Simulation summary

Task: estimate the DFT-PBE result for CaCN2 in R-3m.
Answer: electron effective mass m* 0.62 m_0

Task: estimate the GFN1-xTB (tight binding) result for GeSi5N8 in Pm (-1.2% biaxial strain in the (010) plane).
Answer: theoretical direct band gap 4.433 eV

Task: estimate the DFT-PBEsol result for alpha-lithium aluminum hexahydride (+2% uniaxial strain along [0001]).
Answer: lowest optical phonon frequency at Γ (imaginary shown as negative) 186.0 1/cm, mean electronic dielectric constant ε_∞ 3.970, orientationally averaged refractive index in the long-wavelength limit 1.992 and extraordinary minus ordinary refractive index -0.035

Task: estimate the DFT-PBE result for Pt3PdGe2Si2 in Pm (remark: doubtful: it includes the strain energy of another functional's geometry).
Answer: formation enthalpy -0.53 eV/atom

Task: estimate the DFT (r2SCAN) result for MgCo6Si4Ge2 in P3m1.
Answer: density of electronic states g(E) within roughly 0.4 eV on either side of the Fermi level 0.409 states/eV per atom

Task: estimate the DFT-PBE result for orthorhombic MnPd4Rh in Pnma.
Answer: highest spin moment of any atom 3.750 μ_B

Task: estimate the DFT (LDA) result for rhombohedral SeTeZn2 in R3m (+3% uniaxial strain along [0001], other dimensions held).
Answer: theoretical direct band gap 0.328 eV
Experimentally, unstrained ZnSe0.5Te0.5 (alloy, F-43m) has a band gap of 2.12 eV.

Q: What does HSE06@PBE give for orthorhombic B2GaP3 in Cmc21 (+1.2% biaxial strain in the (100) plane)?
A: The theoretical direct band gap is 1.353 eV.

Q: What does hybrid DFT (HSE06) give for tetragonal O2PbSTi in P4mm?
A: The theoretical E_g is 1.89 eV.

Task: estimate the DFT (LDA) result for rhombohedral antimony(III) telluride (Sb2Te3) in R-3m (+3% biaxial strain in the (0001) plane, other dimensions held) (remark: without LO-TO splitting).
Answer: highest-frequency Γ mode without LO–TO splitting 156 1/cm
Experimentally, unstrained Sb2Te3 (rhombohedral, R-3m) has a highest zone-centre phonon of 165 cm⁻¹ (Raman spectroscopy).

Q: What does DFT-PBEsol give for rhombohedral Al3O8ScZn2 in R-3m?
A: The K_0 is 186 GPa.

Task: estimate the PBEsol0 result for rhombohedral In2SeTe in R3m.
Answer: theoretical E_g 0.90 eV

Task: estimate the DFT (LDA) result for rhombohedral AsBa6BiNa2O12 in R-3 (remark: doubtful).
Answer: hole effective mass (harmonic mean over directions) 3.037 m_0

Task: estimate the vdW-DF result for In3Ga3Sb2As4 in Pm.
Answer: formation enthalpy -0.23 eV/atom

Task: estimate the HSE06@PBE result for LaSb5O12 in R-3m (+1.5% biaxial strain in the (0001) plane).
Answer: theoretical direct band gap 4.607 eV

Q: What does MACE-MPA-0 (machine-learned potential) give for rhombohedral Cd3Ga2O6 in R3m (-1.5% uniaxial strain along [11-20])?
A: The cell volume per atom is 13.8 Å3/atom.

Task: estimate the DFT-PBE result for Mg2AsI in P3m1 (-0.75% biaxial strain in the (10-10) plane).
Answer: strain-induced change in total energy 0.864 meV/atom and direction-averaged in-plane stress σ_ip (positive for tension) -0.669 GPa

Task: estimate the DFT-PBEsol result for a sheet of Bi3S2Sb3SeTe6 (+1.6% biaxial strain in its plane) (remark: doubtful).
Answer: ionization potential 5.12 eV

Task: estimate the DFT-PBEsol result for tetragonal CoFe2V in P4/mmm (-1.5% uniaxial strain along [100]) (remark: doubtful).
Answer: lattice parameter c 5.460 Å, calculated density 8.287 g/cc, mean nearest-neighbor separation 2.433 Å, minimum distance from Co to its nearest neighbors 2.438 Å, distance from cobalt to the furthest atom in its first coordination sphere 2.883 Å and average strain perpendicular to the loading direction 0.543 %

Task: estimate the DFT-PBEsol result for orthorhombic AlInN4Sc2 in Cmmm.
Answer: cell volume per atom 10.9 Å3/atom

Task: estimate the PBE+D3(BJ) result for rhombohedral Cu3InO2 in R-3m (+1.6% biaxial strain in the (0001) plane).
Answer: density of electronic states g(E) within roughly 0.2 eV on either side of the Fermi level 0.062 states/eV per atom

Q: What does PBE+D3(BJ) give for ZrCl4 in P2/c (-4.5% uniaxial strain along [010])?
A: The strain-induced change in total energy is 3.485 meV/atom and the uniaxial stress (tension positive) is -0.885 GPa.

Task: estimate the DFT-PBEsol result for cubic perovskite cesium cadmium fluoride (+2% uniaxial strain along [110]).
Answer: calculated density 5.579 g/cc, mean nearest-neighbor separation 2.416 Å, minimum distance from Cs to its nearest neighbors 3.131 Å, distance from cesium to the furthest atom in its first coordination sphere 3.225 Å and average strain perpendicular to the loading direction -0.652 %
When unstrained CsCdF3 (perovskite (cubic), Pm-3m) is measured, the density is 5.639 g/cm³ (298 K, X-ray).

Task: estimate the DFT-PBEsol result for monoclinic Ba2Cd3Li2Sn3 in Cm.
Answer: formation enthalpy -0.40 eV/atom